Computed values

We ran r2SCAN-L on Co2As (space group I4/mmm) and found that its volume is 12.9 Å3/atom. As measured, Co2As (P-62m) has a volume of 12.40 Å³/atom (diffraction).
We ran MACE-MPA-0 (machine-learned potential) on Al2Ga4As3Sb3 (space group P3m1) (-1.5% biaxial strain in the (0001) plane) and found that its volume is 26.1 Å3/atom.
We ran r2SCAN meta-GGA on Bi2ZnBa2 (space group Cmc21) and found that its volume is 38.5 Å3/atom. In experiments on Bi2ZnBa2 (Ibam), the volume is 36.96 Å³/atom (200 K, diffraction).
When Sb2NaTe4 (space group P3m1) is calculated with r2SCAN+rVV10, the volume is 33.1 Å3/atom.
When ZrS (space group P4/nmm) (+3% biaxial strain in the (110) plane) is calculated with vdW-DF3-opt2, the volume is 18.6 Å3/atom. When unstrained ZrS (P4/nmm) is measured, the volume is 19.88 Å³/atom (diffraction).
We ran SevenNet-0 (machine-learned potential) on Ir4Sb4SeS3 (space group R3) and found that its volume is 19.3 Å3/atom.
We ran DFT (PBEsol) on Bi3Fr2 (space group Fmmm) and found that its volume is 45.4 Å3/atom.
We ran rev-vdW-DF2 on C18H12Br4 (space group P-1) and found that its volume is 12.8 Å3/atom.
When Pt3TiTeSe7 (space group Cm) (+0.8% biaxial strain in the (001) plane) is calculated with rev-vdW-DF2, the volume is 22.4 Å3/atom.
We ran r2SCAN meta-GGA on Zn4MgSSe4 (space group R3m) (-0.75% biaxial strain in the (10-10) plane) and found that its volume is 22.5 Å3/atom.
When VZnAgO4 (space group I-4) is calculated with CHGNet 0.3.0 (machine-learned potential), the volume is 16.1 Å3/atom.
When TaRbI6 (space group C2/m) is calculated with r2SCAN+D3(BJ), the volume is 42.5 Å3/atom.
When Al4Cu2Rh (space group Cmmm) is calculated with DFT (PBEsol), the volume is 14.2 Å3/atom.
When KBe4As3 (space group P4/mmm) is calculated with r2SCAN meta-GGA, the volume is 17.4 Å3/atom.
We ran DFT (PBEsol) on MgY2Ni9 (space group R3m) (-0.75% biaxial strain in the (10-10) plane) and found that its volume is 13.2 Å3/atom.
When AuS (space group P21/c) is calculated with DFT-LDA (remark: doubtful: it relaxed to a cell whose proportions differ from the given one's by over 8%), the volume is 18.5 Å3/atom.
We ran r2SCAN meta-GGA on ScPt2Zn2 (space group P4/mmm) and found that its volume is 16.8 Å3/atom.
We ran r2SCAN+D3(BJ) on Si4GeSn3 (space group P3m1) (-1.6% biaxial strain in the (0001) plane) and found that its volume is 24.9 Å3/atom.
When PdPtBa2Ge4 (space group Amm2) is calculated with r2SCAN meta-GGA, the volume is 23.5 Å3/atom.
When TlBa2SbO6 (space group R-3) is calculated with DFT-LDA, the volume is 14.7 Å3/atom.
When Sb4N6Se (space group Pnnm) (at 2 GPa) is calculated with SevenNet-l3i5 (machine-learned potential), the volume is 15.6 Å3/atom.
When C12H4F4I2O2 (space group P-1) is calculated with r2SCAN+D3(BJ), the volume is 13.7 Å3/atom. In experiments on it, the volume is 14.75 Å³/atom (296 K, diffraction).
When In7P5As2 (space group I-4m2) (+3% biaxial strain in the (100) plane) is calculated with DFT (PBEsol), the volume is 27.3 Å3/atom.
When MgNi2O3 (space group Cmmm) is calculated with PET-OMat-S (machine-learned potential), the volume is 10.6 Å3/atom.
We ran HSE06 hybrid DFT on Be2CdS3 (space group Cc) and found that its volume is 17.3 Å3/atom.
We ran HSE06+D3 on C10H12P2O4 (space group P-1) and found that its volume is 10.8 Å3/atom.
When Al7PSb6 (space group I-4m2) is calculated with MACE-MPA-0 (machine-learned potential), the volume is 28.4 Å3/atom.
When SmKSe2 (space group R-3m) (-2% uniaxial strain along [11-20]) is calculated with PET-OMat-S (machine-learned potential), the volume is 30.5 Å3/atom.
When AlFe2S2 (space group I4/mmm) is calculated with MS-PBEl, the volume is 15.6 Å3/atom.
When pyrite-type ZnO2 is calculated with DFT-LDA, the volume is 9.2 Å3/atom.
We ran PET-OMat-S (machine-learned potential) on LuInCu2Te4 (space group P2/m) and found that its volume is 27.9 Å3/atom.
When In2SeS (space group P2/m) is calculated with PET-MAD-S 1.6 (machine-learned potential) (remark: doubtful: it relaxed to a cell whose proportions differ from the given one's by over 8%), the volume is 26.1 Å3/atom.